DFT results

Compound, Space group, System, measured, Method, Remark, Result
Ag3Te4V, "P-43m, #215", -, -, DFT-PBEsol, -, reciprocal of the direction-averaged inverse hole effective mass 0.415 m_e; Hill shear modulus 8.62 GPa; Young's modulus E in the Hill approximation 22.82 GPa; elastic stiffness coefficient c11 38.27 GPa; elastic stiffness coefficient c12 13.19 GPa
Rh2O3(II)-type In2O3, -, sheared by +3.6% between the [001] and [010] axes, unstrained In2O3 (Ia-3): band gap 2.6 eV, DFT (LDA), -, calculated min. direct gap 0.860 eV
CdHg2STe2, "I-4m2, #119", -, -, DFT-PBEsol, -, elastic stiffness coefficient c44 17.18 GPa; polycrystalline Poisson's ratio ν (Hill average) 0.369; polycrystalline longitudinal sound velocity 3.003 km/s; transverse elastic wave velocity in the polycrystal 1.369 km/s; θ_D from elastic constants 145.8 K
Co2Fe5Ni, "I4/mmm, #139", -, -, DFT-PBEsol, -, magnetic moment per atom 2.16 μB/atom
IrMoO6Ru, "P3m1, #156", -1.2% (0001) biaxial strain, -, DFT-HSE06, -, calculated band gap E_g 0.00 eV
Be2Mg3SSe4, "I-4m2, #119", -, -, DFT-PBEsol, -, Hill shear modulus 22.09 GPa; Young's modulus E in the Hill approximation 59.08 GPa; elastic stiffness coefficient c11 100.1 GPa; elastic stiffness coefficient c12 26.76 GPa; elastic stiffness coefficient c13 49.38 GPa
GeO3Zr, "Pm-3m, #221", -, -, MACE-MPA-0 (machine-learned potential), -, formation enthalpy -2.09 eV atom⁻¹
C12H6Se6, "C2/c, #15", at a pressure of 2 GPa, -, r2SCAN+D3(BJ), without LO-TO splitting, top zone-centre optical mode 3238 1/cm
AlGaO2Zr12, "R-3, #148", +0.5% (0001) biaxial strain, -, DFT-r2SCAN, -, density of states within about 0.4 eV of the Fermi energy 0.809 states/eV per atom; E(ε) − E(0) 0.554 meV/atom; mean in-plane stress (negative in compression) 1.022 GPa
CdCl6InNa, "P312, #149", -, -, DFT-PBEsol, -, bulk modulus B_0 22 GPa
coesite (O2Si), -, -, "O2Si (P42/mnm): optical gap 8.75 eV (single crystal, 290 K, optical absorption threshold)", MVS, -, calculated min. direct gap 7.162 eV
Al3Hg2, "P-3m1, #164", -, -, DFT-HSE06, without LO-TO splitting, top zone-centre optical mode 221 1/cm
O3W, "P-421m, #113", sheared by +3% between the [110] and [001] axes, unstrained O3W (phase not stated): band gap 2.8 eV (orthorhombic), HSE06@PBE, -, calculated band gap E_g 2.80 eV
Au2BaSe4Si, "I222, #23", -, -, DFT-HSE06, -, calculated min. direct gap 1.942 eV; reciprocal of the direction-averaged inverse hole effective mass 0.454 m_e
HMgRaSb, "P3m1, #156", -, -, DD-RSH-CAM, -, calculated band gap E_g 2.35 eV
Mo3Se8W, "P-6m2, #187", -3% (0001) biaxial strain, -, MGGAC, -, conduction-band effective mass 0.50 m_e
NiRu2, "Pnma, #62", -, -, vdW-DF-C09, -, density of states within about 0.4 eV of the Fermi energy 1.197 states/eV per atom
GeSn3Te4, "P2/c, #13", "ε = +3% along [001], all other strain components zero", -, DFT-HSE06, -, onset energy of strong light absorption (abs. coeff. 10/μm) 1.018 eV; spectral reflectance at 589 nm 71.17 %; index of refraction at 589 nm 4.354; absorption index k at 589 nm 5.634; index of refraction at 193 nm 1.331; absorption index k at 193 nm 1.629
Co3FeIn4Ti8, "P1, #1", -, -, DFT-r2SCAN, -, average volume per atom 16.7 Å³ per atom
Al2BaHf2O8, "P-3, #147", -, -, DFT-PBEsol, -, conduction-band effective mass 0.50 m_e
FeIr3, "Pm-3m, #221", [001] axis strained uniaxially by +1.6%, -, DFT (LDA), -, density of states within about 0.4 eV of the Fermi energy 1.113 states/eV per atom; max. atomic spin moment m_s 2.170 Bohr magnetons
TiNb2TaC4, P2/m, +2.4% shear strain between [100] and [010], -, DFT-r2SCAN, -, calculated band gap E_g 0.00 eV
CN4NbZr4, "R3m, #160", "under biaxial strain of +3.6% in the (0001) plane, other dimensions fixed", -, BEEF-vdW, "doubtful: the k-mesh, or the interpolation on it, may be too coarse", density of states within about 0.2 eV of the Fermi energy 0.368 states/eV per atom
La2NiO12Sr2W2, "R-3m, #166", -, -, DFT-PBEsol, -, calculated band gap E_g 1.44 eV
Br4C, "I-42m, #121", at a pressure of 3 GPa, -, DFT (LDA), -, conduction-band effective mass 0.75 m_e
BiCoHf3, "P21/m, #11", -, -, DFT-r2SCAN, -, density of states within about 0.2 eV of the Fermi energy 0.778 states/eV per atom
Al3MoC4, R-3m, -, -, PET-MAD-S 1.6 (machine-learned potential), -, elastic stiffness coefficient c44 98.04 GPa; polycrystalline Poisson's ratio ν (Hill average) 0.339; polycrystalline longitudinal sound velocity 8.310 km/s; transverse elastic wave velocity in the polycrystal 4.105 km/s; θ_D from elastic constants 642.8 K
Ca2P3Pt7Sc, "I-4m2, #119", -, -, DFT-PBEsol, -, average volume per atom 16.7 Å³ per atom
MnFe2Si, Pm-3m, -, -, optPBE-vdW, not the ground state, calculated band gap E_g 0.00 eV
chalcopyrite AgInTe2, -, -0.5% (100) biaxial strain, "unstrained AgInTe2 (chalcopyrite, I-42d): band gap 0.96 eV", DFT-r2SCAN, -, calculated band gap E_g 0.53 eV
Ag2S4SbSn, "P2/m, #10", -, -, DFT-r2SCAN, -, formation enthalpy -0.27 eV atom⁻¹
As2Sn2Te5, "P-3m1, #164", -, -, TASK, doubtful: the gap is so narrow that the bands may be inverted, conduction-band effective mass 0.06 m_e